Simulation summary

Crystal & Symmetry & System & Theory & Calculated minimum vertical band gap [eV] & experiment \\
\hline
ordered Hf$_{0.75}$Ti$_{0.25}$O$_{2}$ & I$\bar{4}$2m & ε_[110] = +2.4%, uniaxial & RPBE & 3.572 & - \\
ordered ZnS$_{0.75}$Se$_{0.25}$ & P3m1 & +1.5% (11$\bar{2}$0) biaxial strain & HSE06@PBE & 2.505 & - \\
MoSeTe & R3m & +1.2% biaxial strain in the (0001) plane & HSE06@PBE & 1.822 & - \\
Rb$_{3}$Sb$_{2}$Cl$_{9}$ & P321 & - & DFT-LDA & 2.315 & - \\
SnZnS2 & R3m & +2.4% biaxial strain in the (0001) plane & rev-vdW-DF2 & 0.851 & - \\
ordered KCl$_{0.5}$Br$_{0.5}$ & P4/mmm & - & DFT (PBEsol) & 4.058 & - \\
BiHgAgS$_{3}$ & Cc & - & HSE06@PBE & 2.322 & - \\
PtZrS$_{4}$ & P2/m & ε = +3% along [001], all other strain components zero & PBE0@PBE & 2.290 & - \\
wurtzite ZnTe & P63mc & - & DFT (PBE) & 1.366 & ZnTe (P63mc): band gap 2.3 eV (nanostructure, micro-photoluminescence of single nanowires at room temperature) \\
Ca3Zn6As3BiP2 & P31m & - & PBEsol+D3(BJ) & 0.272 & - \\
ZrCdO$_{2}$Br$_{2}$ & P4mm & at a pressure of 2 GPa & HSE06@PBE & 2.905 & - \\
ScAlN2 & P4/mmm & - & GW (G0W0@PBE) & 1.819 & - \\
PbI$_{2}$ & Cmce & - & LAK & 2.801 & PbI2 (P-3m1): band gap 2.5 eV \\
NbTaAl$_{2}$N$_{4}$O$_{2}$ & P1 & -2% (001) biaxial strain & HSE06@PBE & 4.463 & - \\
Hf$_{2}$SrCaO$_{6}$ & P4/mmm & at a pressure of 12 GPa & DFT (PBE) & 4.216 & - \\
orthorhombic GeS & Pnma & +2.4% biaxial strain in (100), no Poisson relaxation & rev-vdW-DF2 & 1.492 & unstrained GeS (Pnma): smallest direct gap 1.59 eV (single crystal, 295 K, photoreflectance) \\